Crystal & Space group & Case & Theory & Remark & Electron affinity [eV] & measured \\
\hline
ZnHgS2 & - & thin film exposing the (11-20) face, about 8 Å thick (on the ordered crystal's own axes), with Te for the outermost S & MS-B86bl & - & 3.66 & - \\
Ag2GeSbS4(110) & Pmn2_1 & 10.3 Å film & LDA & - & 3.89 & - \\
stannous selenide (SnSe) & P2_1/m & isolated sheet, 4 layers & EV93 & doubtful: the cells may differ in a second way, such as a distortion that only some of them made, so their differences needn't come from the stated change & 3.00 & SnSe (orthorhombic (GeS-type, Pnma)): electron affinity = 4.03 eV ((100) face, photoemission plus optical absorption) \\
ZrS3 & P21/m & sheet, 2 layers & rVV10 & - & 4.97 & - \\
In2PSb(100) & C2 & 4.4 Å film & LDA & - & 3.86 & - \\
ScAsSe(001) & Pnma & 13.6 Å film & r2SCAN & - & 4.59 & - \\
Mo4S5Se2Te & - & neutral Mo vacancy (next to 5 S and 1 Te) in a sheet, 36-atom cell & HSE06 & doubtful: the run may have ended in a false, metastable or unconverged electronic or spin state & 4.87 & - \\
Si2CGe(010) & Cm & 10.0 Å film & r2SCAN+rVV10 & - & 4.29 & - \\
Zn6S5Se & P31m & (10-10) surface, 11.4 Å film & r2SCAN+SOC & - & 3.41 & - \\
ZnCd2S2Te(010) & Cm & 4.1 Å film & PBEsol & - & 3.52 & - \\
Sn4AuRb3(100) & Pmmn & 10.6 Å film & PBEsol & - & 2.94 & - \\
ZnCsBr3(001) & C2/m & 5.8 Å film & HSE06 & - & 1.85 & - \\
beta-cristobalite-type GeO2 & I-42d & (110) surface, 9.0 Å film & PBE0@PBE & - & 4.92 & - \\
zirconium tungstate (ZrW2O8) & P-3m1 & isolated sheet, 2 layers & HSE12s+SOC & - & 5.42 & - \\
disodium acetylide (NaC) & Immm & (010) surface plane, 16.2 Å film & HSE12 & - & 1.53 & - \\
HgCd2S3(010) & Cmc2_1 & 3.6 Å film & TM & - & 3.89 & - \\
Ba2MgO3 & C2/c & (001) surface, 12.5 Å film & r2SCAN+D3(BJ) & - & 1.08 & - \\
K2MgH4 & I4/mmm & (100) surface, 10.0 Å film & r2SCAN+rVV10 & - & 0.62 & - \\
Li2BrI(010) & Cm & 8.6 Å film & PBEsol & - & 2.15 & - \\
SnGeS2Se2 & Cm & isolated sheet, 2 layers & HSE06+D3 & doubtful & 5.16 & - \\
Ga3In2As2Sb3(100) & Imm2 & 4.3 Å film & PBEsol & - & 4.13 & - \\
CoPTe(001) & P2_13 & 11.5 Å film & PBEsol & - & 4.66 & - \\
cesium calcium tribromide (CsCaBr3) & Cmcm & (100) surface plane, 8.6 Å film & r2SCAN & - & 1.95 & - \\
Ga2RaBr6 & R3 & isolated sheet, 2 layers & mTASK & doubtful & 2.45 & - \\
Pb2HgO2Cl2 & C2/m & (010) surface, 9.7 Å film & r2SCAN & - & 2.93 & - \\
BaTeI(010) & Immm & 13.0 Å film & r2SCAN & - & 3.34 & - \\
OsSrO3(001) & C2/m & 8.2 Å film & PBEsol & - & 4.04 & - \\
stannous sulfide (SnS) & Cmc2_1 & isolated sheet, 5 layers & r2SCAN+rVV10 & - & 3.49 & SnS (Pnma): electron affinity = 3.65 eV (single crystal, 300 K, XPS and IPES) \\
TlHgCl & - & thin film exposing the (100) face, about 9 Å thick (on the ordered crystal's own axes), with Br for the outermost Cl & r2SCAN & - & 3.63 & - \\
GaInN2 & - & thin film exposing the (100) face, about 8 Å thick ({11-20} on the underlying hexagonal axes), with Y for the outermost In & vdW-DF3-opt2 & - & 3.24 & - \\
radium oxide (RaO) & - & thin film exposing the (11-20) face, about 12 Å thick, with Ba for the outermost Ra & r2SCAN & - & 0.52 & - \\
CuSe2Cl & P21/c & sheet, 3 layers & r2SCAN+D3(BJ)-ATM & - & 4.93 & - \\